Simulation summary

| compound | space group | system | method | remark | mean atomic volume [Å^3/atom] | lab value |
|---|---|---|---|---|---|---|
| trigonal AlAs3In5P3 | P3m1 | - | PET-MAD-S 1.6 (machine-learned potential) | - | 26 | - |
| monoclinic In4N3P | Pm | - | GFN1-xTB (tight binding) | - | 20 | - |
| TaRh2 | Cmcm | -3.6% biaxial strain in the (010) plane | SevenNet-l3i5 (machine-learned potential) | - | 15 | - |
| OsO4 | I-42m | - | rVV10 | - | 16 | OsO4 (C2): volume 16.43 Å³/atom (diffraction) |
| Mg4Pb2Se5S | C2/m | - | HSE06 hybrid DFT | - | 23 | - |
| orthorhombic Ga2InP3 | Cmc21 | - | PET-MAD-S 1.6 (machine-learned potential) | - | 22 | - |
| cubic AsCu3S4 | P-43m | - | DFT (PBEsol) | - | 18 | AsCu3S4 (Pmn21): volume 18.37 Å³/atom (diffraction) |
| hexagonal Al2BaO4 | P6322 | +0.75% uniaxial strain parallel to [1-100] | r2SCAN meta-GGA | - | 15 | unstrained Al2BaO4 (P6322): volume 14.82 Å³/atom (diffraction) |
| SnSb2Te4 | R-3m | +1.2% biaxial strain in the (0001) plane | rVV10 | - | 34 | unstrained SnSb2Te4 (R-3m): volume 31.94 Å³/atom (diffraction) |
| ScTiW4 | F-43m | - | DFT (PBEsol) | - | 17 | - |
| orthorhombic Ni5Zr | Cmmm | +0.8% uniaxial strain parallel to [010] | EAM (force field) | - | 12 | - |
| monoclinic Ca2HfN4V | P2/m | - | r2SCAN meta-GGA | doubtful: a missing or small moment may come from starting with too little spin, or none | 12 | - |
| cubic Mo3Rh | Pm-3n | - | AM05 | - | 15 | - |
| orthorhombic Al4AsBi3 | Pmm2 | - | DFT (PBEsol) | - | 29 | - |
| tetragonal Au2In3Ir | P4/mmm | - | DFT (PBEsol) | - | 19 | - |
| orthorhombic BCl2F | Cmcm | pressure: 3 GPa | r2SCAN+D3(BJ) | - | 18 | - |
| monoclinic Au2C2N2OS | Pm | +2% (001) biaxial strain | HSE06+D3 | - | 20 | - |
| hexagonal Cd2La | P6/mmm | - | HSE06 hybrid DFT | - | 27 | - |
| BaPtCuGe2 | I-4m2 | - | r2SCAN meta-GGA | - | 22 | - |
| orthorhombic Fe6Ge2SiSn3 | Immm | - | r2SCAN meta-GGA | - | 13 | - |
| MoIrAl | Imma | - | HISS | - | 14 | - |
| Mg3ZnO4 | Pm-3m | -1% biaxial strain in the (001) plane | r2SCAN meta-GGA | - | 9 | - |
| monoclinic AlB2InP4 | Pm | - | vdW-DF2 | - | 19 | - |
| tetragonal Al3AuLa | I4mm | - | optB88-vdW | - | 21 | - |